{"compound": "CuNiS₂", "space_group": "P3m1, No. 156", "method": "r2SCAN+rVV10", "largest site-resolved magnetic moment [Bohr magnetons]": 1.02, "saturation magnetic polarisation Js [T]": 0.20, "magnitude of the spin polarisation P at the Fermi energy [%]": 73, "ferromagnetic stabilization energy relative to the lowest competing magnetic order [meV per magnetic atom]": 17}
{"compound": "spinel ZnCr2S4", "space_group": "Fd-3m", "method": "r²SCAN", "largest site-resolved magnetic moment [Bohr magnetons]": 2.77, "saturation magnetic polarisation Js [T]": 0.56, "ferromagnetic stabilization energy relative to the lowest competing magnetic order [meV per magnetic atom]": 1, "observed": "saturation moment per atom = 0.8571 μB (single crystal, in a saturating field, 1.5 K, pulsed-field magnetisation)"}
{"compound": "ZnCrF5", "space_group": "P-1", "method": "r2SCAN+U", "remark": "the magnetic order is undecided", "largest site-resolved magnetic moment [Bohr magnetons]": 2.40, "saturation magnetic polarisation Js [T]": 0.41, "ferromagnetic stabilization energy relative to the lowest competing magnetic order [meV per magnetic atom]": 0.0}
{"compound": "Fe₈Co₂Ga", "space_group": "C2/m, No. 12", "method": "r²SCAN", "largest site-resolved magnetic moment [Bohr magnetons]": 2.85, "ferromagnetic stabilization energy relative to the lowest competing magnetic order [meV per magnetic atom]": 87}
{"compound": "B-site ordered inverse spinel NiFe₂O₄", "space_group": "P4₁22, No. 91", "method": "r2SCAN+U", "largest site-resolved magnetic moment [Bohr magnetons]": 3.94, "saturation magnetic polarisation Js [T]": 0.32, "ferromagnetic stabilization energy relative to the lowest competing magnetic order [meV per magnetic atom]": -208, "observed": "NiFe2O4 (Fd-3m): ordered moment = 4.73 μB (for Fe, octahedral site, neutron diffraction); NiFe2O4 (spinel, Fd-3m): saturation magnetisation = 0.34 T (293 K)"}
{"compound": "BaCo₂(AsO₄)₂", "space_group": "P3̄, No. 147", "method": "r2SCAN+U", "largest site-resolved magnetic moment [Bohr magnetons]": 2.49, "saturation magnetic polarisation Js [T]": 0.00, "ferromagnetic stabilization energy relative to the lowest competing magnetic order [meV per magnetic atom]": -2, "observed": "BaCo2(AsO4)2 (R-3): ordered moment = 2.5 μB (single crystal, for Co, 1.8 K, VSM)"}
{"compound": "GdScO3", "space_group": "Pnma", "method": "r²SCAN", "largest site-resolved magnetic moment [Bohr magnetons]": 6.85, "saturation magnetic polarisation Js [T]": 0.00, "ferromagnetic stabilization energy relative to the lowest competing magnetic order [meV per magnetic atom]": -2}
{"compound": "Ca₂Ir₃O₈", "space_group": "R3̄m, No. 166", "method": "r²SCAN", "remark": "the magnetic order is undecided", "largest site-resolved magnetic moment [Bohr magnetons]": 0.14, "saturation magnetic polarisation Js [T]": 0.07, "magnitude of the spin polarisation P at the Fermi energy [%]": 71}
{"compound": "MgTi2O4", "space_group": "I41/a", "method": "r2SCAN+U", "largest site-resolved magnetic moment [Bohr magnetons]": 0.66, "saturation magnetic polarisation Js [T]": 0.00, "ferromagnetic stabilization energy relative to the lowest competing magnetic order [meV per magnetic atom]": -10}
{"compound": "Mo₆Fe₇", "space_group": "R3̄m, No. 166", "method": "r²SCAN", "largest site-resolved magnetic moment [Bohr magnetons]": 2.71, "saturation magnetic polarisation Js [T]": 0.00, "magnitude of the spin polarisation P at the Fermi energy [%]": 0.00, "ferromagnetic stabilization energy relative to the lowest competing magnetic order [meV per magnetic atom]": -25}
{"compound": "Ca3AgHf3F20", "space_group": "P63/m", "method": "r2SCAN0", "largest site-resolved magnetic moment [Bohr magnetons]": 0.65, "saturation magnetic polarisation Js [T]": 0.00}
{"compound": "CoNiSi", "space_group": "Pnma, No. 62", "method": "r²SCAN", "remark": "the magnetic order is undecided", "largest site-resolved magnetic moment [Bohr magnetons]": 1.20, "saturation magnetic polarisation Js [T]": 0.00, "magnitude of the spin polarisation P at the Fermi energy [%]": 0.00, "ferromagnetic stabilization energy relative to the lowest competing magnetic order [meV per magnetic atom]": -2}
{"compound": "La₂MgFeO₆", "space_group": "C2/m, No. 12", "method": "r²SCAN", "largest site-resolved magnetic moment [Bohr magnetons]": 3.09, "saturation magnetic polarisation Js [T]": 0.00}
{"compound": "Li₇V₅O₁₂", "space_group": "C2/m, No. 12", "method": "r2SCAN+U", "largest site-resolved magnetic moment [Bohr magnetons]": 1.46, "saturation magnetic polarisation Js [T]": 0.00, "ferromagnetic stabilization energy relative to the lowest competing magnetic order [meV per magnetic atom]": -37}
{"compound": "β-Cu₂V₂O₇", "space_group": "C2/c, No. 15", "method": "r²SCAN", "largest site-resolved magnetic moment [Bohr magnetons]": 0.66, "saturation magnetic polarisation Js [T]": 0.00, "ferromagnetic stabilization energy relative to the lowest competing magnetic order [meV per magnetic atom]": -17, "observed": "Cu2V2O7 (Fdd2): ordered moment = 0.84 μB (for Cu, 5 K, neutron powder diffraction)"}
{"compound": "MoCl₃", "space_group": "P6₃/mcm, No. 193", "method": "r2SCAN+U+rVV10", "largest site-resolved magnetic moment [Bohr magnetons]": 2.09, "saturation magnetic polarisation Js [T]": 0.00, "ferromagnetic stabilization energy relative to the lowest competing magnetic order [meV per magnetic atom]": -145}